First-principles data

antiperovskite Ca₃NSb, at the lattice parameters of Ca₃NBi / LDA / elastic constant C44 52.39 GPa / Poisson's ratio (Hill average) 0.164 / longitudinal speed of sound in a polycrystal 5.872 km/s / transverse speed of sound in a polycrystal 3.723 km/s / elastic Debye temperature 435.1 K
NaCl-type yttrium monosulfide / PBEsol / elastic constant C44 25.45 GPa / Poisson's ratio (Hill average) 0.293 / longitudinal speed of sound in a polycrystal 5.895 km/s / transverse speed of sound in a polycrystal 3.188 km/s / elastic Debye temperature 388.6 K; vs lab value: C44 30 GPa, Poisson's ratio 0.284 (NaCl type, polycrystal), longitudinal speed of sound 5.79 km/s (from the elastic constants, on a single crystal), transverse speed of sound 3.181 km/s (single crystal, isotropic average of ultrasonic single-crystal elastic constants), Debye temperature 370 K (from elastic constants, calculated from measured sound velocities, sound velocity)
La₂NiTiO₆ (P4/mmm) / CHGNet 0.3.0 (machine-learned potential) / elastic constant C44 28.59 GPa / Poisson's ratio (Hill average) 0.355 / longitudinal speed of sound in a polycrystal 5.991 km/s / transverse speed of sound in a polycrystal 2.838 km/s / elastic Debye temperature 412.9 K
NaTiNI (R3m) / PET-OMat-S (machine-learned potential) / elastic constant C44 18.36 GPa / Poisson's ratio (Hill average) 0.277 / longitudinal speed of sound in a polycrystal 4.632 km/s / transverse speed of sound in a polycrystal 2.571 km/s / elastic Debye temperature 321.1 K
WVSi (I4mm) / PET-OMat-S (machine-learned potential) / elastic constant C44 77.52 GPa / Poisson's ratio (Hill average) 0.328 / longitudinal speed of sound in a polycrystal 5.630 km/s / transverse speed of sound in a polycrystal 2.848 km/s / elastic Debye temperature 393.8 K
TiAlN₂ (P4/mmm) / MACE-MPA-0 (machine-learned potential) / elastic constant C44 168.5 GPa / Poisson's ratio (Hill average) 0.248 / longitudinal speed of sound in a polycrystal 9.568 km/s / transverse speed of sound in a polycrystal 5.536 km/s / elastic Debye temperature 874.5 K
Eu3STe2 (P-3m1) / SevenNet-l3i5 (machine-learned potential) / elastic constant C44 28.14 GPa / Poisson's ratio (Hill average) 0.217 / longitudinal speed of sound in a polycrystal 3.020 km/s / transverse speed of sound in a polycrystal 1.815 km/s / elastic Debye temperature 187.9 K
Ni₂OSe (R3̄m) / SevenNet-l3i5 (machine-learned potential) / elastic constant C44 60.89 GPa / Poisson's ratio (Hill average) 0.363 / longitudinal speed of sound in a polycrystal 5.587 km/s / transverse speed of sound in a polycrystal 2.594 km/s / elastic Debye temperature 374.7 K
beta-nickel monoaluminide / PBEsol / elastic constant C44 127.9 GPa; vs lab value: C44 113 GPa (β2 (CsCl type), single crystal, 298 K)
Cd₂HgZnS₄ (P3m1), P3m1 configuration, 30% heteroatomic pairs / PET-OMat-S (machine-learned potential) / elastic constant C44 16.74 GPa / highest zone-centre vibration of the computed cell 305.3 cm⁻¹ / energy relative to the P3m1 order with 40% unlike pairs -0.576 meV/atom
Fe₃Pd (P6̄m2) / EAM (force field) / elastic constant C44 35.39 GPa / Poisson's ratio (Hill average) 0.355 / longitudinal speed of sound in a polycrystal 4.491 km/s / transverse speed of sound in a polycrystal 2.128 km/s / elastic Debye temperature 305.6 K
copper(II) oxide (P6₃mc) / MACE-MPA-0 (machine-learned potential) (remark: doubtful: it relaxed to a cell whose proportions differ from the given one's by over 8%) / elastic constant C44 15.95 GPa / Poisson's ratio (Hill average) 0.464 / longitudinal speed of sound in a polycrystal 5.047 km/s / transverse speed of sound in a polycrystal 1.310 km/s / elastic Debye temperature 197.0 K; vs lab value: CuO (C2/c): Poisson's ratio 0.31 (polycrystal, measured elastic data extrapolated to full density), Debye temperature 390 K (calorimetric, low-temperature heat capacity)
FeBC (P63mc) / PET-OMat-S (machine-learned potential) / elastic constant C44 52.10 GPa / Poisson's ratio (Hill average) 0.203 / longitudinal speed of sound in a polycrystal 7.372 km/s / transverse speed of sound in a polycrystal 4.499 km/s / elastic Debye temperature 746.5 K
Ba₂BiNbO₆ (P4/mmm) / MACE-MPA-0 (machine-learned potential) / elastic constant C44 30.87 GPa
L12 YPd3 (Pm-3m) / PBEsol / elastic constant C44 80.49 GPa / Poisson's ratio (Hill average) 0.310 / longitudinal speed of sound in a polycrystal 4.786 km/s / transverse speed of sound in a polycrystal 2.512 km/s / elastic Debye temperature 327.4 K; vs lab value: Debye temperature 312 K (polycrystal, calorimetric, low-temperature specific heat)
TaVWC₂ (R3m) / PET-OMAD-S (machine-learned potential) / elastic constant C44 114.0 GPa / Poisson's ratio (Hill average) 0.299 / longitudinal speed of sound in a polycrystal 5.811 km/s / transverse speed of sound in a polycrystal 3.109 km/s / elastic Debye temperature 461.2 K